crystal	space group	system	observed	theory	mean atomic volume [Å^3/atom]
Ti₄N₃	R3̄m, #166	-	-	DFT (r2SCAN)	10.7
VO(OH)₂	Amm2, #38	-	-	r2SCAN+D4	8.3
Sn₂I₃Br	Pmn2₁, #31	-	-	r2SCAN+rVV10	37.1
InGe4SeBr2	P-3m1	-	-	r2SCAN+rVV10	26.9
K₂LuScS₄	R3̄m, #166	-	-	hybrid DFT (HSE06)	24.0
NaSb	Cmcm, #63	-	NaSb (P21/c): volume = 29.80 Å³/atom (diffraction)	r2SCAN+rVV10	29.6
CsNaPdBr₆	F4̄3m, #216	without spin polarization	-	r2SCAN+rVV10	34.3
Nb2WO7	I-4m2	-	-	DFT (r2SCAN)	13.4
K₂MgSnS₄	P2/m, #10	-	-	DFT (r2SCAN)	23.2
PdCl₃	Immm, #71	-	-	r2SCAN+rVV10	21.6
CuGa₂O₄	Cmmm, #65	-	-	DFT (r2SCAN)	9.8
La₂Au₂In	P4/mbm, #127	-	-	DFT (r2SCAN)	26.8
Na₇Zn₃Cl₁₃	P6₃, #173	-	-	DFT (r2SCAN)	26.3
Sr3Ta2O8	Pm	-	-	DFT (r2SCAN)	15.3
BaICl	P4/nmm, #129	-	-	DFT (r2SCAN)	36.1
K₂Se₃	Cmc2₁, #36	-	volume = 30.89 Å³/atom (diffraction)	DFT (r2SCAN)	31.0
Na₂SrPb₂Te₄	R3̄m, #166	-	-	DFT (r2SCAN)	34.6
BaGa₂AsH₂	Cm, #8	-	-	DFT (r2SCAN)	20.7
Y₃C	C2/m, #12	-	-	r2SCAN+rVV10	25.8
CdGa2I8	P-3	-	-	rev-vdW-DF2	42.9
La₂Mg₃P₄	P6₃/mmc, #194	-	-	DFT (r2SCAN)	24.6
Ca2Si2I	R-3m	-	-	r2SCAN+rVV10	25.0
Rb₂PoO₃	P3̄, #147	-	-	DFT (r2SCAN)	22.9
PaO₂Br	Cmcm, #63	-	-	r2SCAN+rVV10	21.3